Calculated properties

titanium orthosilicate (TiSiO4) in C2 was studied in revPBE, where its volume equals 18.0 Å³ per atom.
Ga4TeSeS2 in P3m1 (+1.6% biaxial strain in the (0001) plane) was studied in PBE+D3(BJ), where its volume equals 25.0 Å³ per atom.
Within PET-MAD-S 1.6 (machine-learned potential), AlGa2Sb3 in Imm2 ((001) biaxial strain, ε = +3.6%) is found to have a volume of 30.2 Å³ per atom.
Within r2SCAN, N2OZr2 in I4/mmm is found to have a volume of 17.8 Å³ per atom.
Within PBEsol, AlGaO8Sc2Si in Cm ((010) biaxial strain, ε = -1%) is found to have a volume of 10.2 Å³ per atom.
Mg2O3Zn in P-3m1 ((11-20) biaxial strain, ε = +0.5%) was studied in optB88-vdW, where its volume equals 9.9 Å³ per atom.
As2PYZn3 in P-6m2 ((11-20) biaxial strain, ε = +0.75%) was studied in LDA, where its volume equals 24.7 Å³ per atom.
GeSnBr2I2 in R3m (+2.4% uniaxial strain along [1-100]) was studied in rev-vdW-DF2, where its volume equals 35.1 Å³ per atom.
Within optB88-vdW, CuAu-ordered AlAs2Ga in P-4m2 is found to have a volume of 23.8 Å³ per atom.
Experiment gives Sb2SrZn2 (P-3m1) a volume of 27.06 Å³/atom (diffraction). Sb2SrZn2 in P-4m2 was studied in LDA, where its volume equals 25.3 Å³ per atom.
Co6Ge5PtZr in P-6m2 was studied in PBEsol, where its volume equals 13.0 Å³ per atom.
AgO5SeV in Pbcm was studied in PBEsol, where its volume equals 13.2 Å³ per atom.
Within PBE, MgO2Zn in R-3m is found to have a volume of 9.9 Å³ per atom.
Al3InN4 in Cm was studied in PET-OMat-S (machine-learned potential), where its volume equals 11.9 Å³ per atom.
Within rigid-ion Morse (force field), Ba3O9SnTi2 in Pmm2 (uniaxial [010] strain of +4.5%) (remark: doubtful) is found to have a volume of 13.5 Å³ per atom.
Ga2PSb in P-4m2 was studied in LDA, where its volume equals 23.6 Å³ per atom.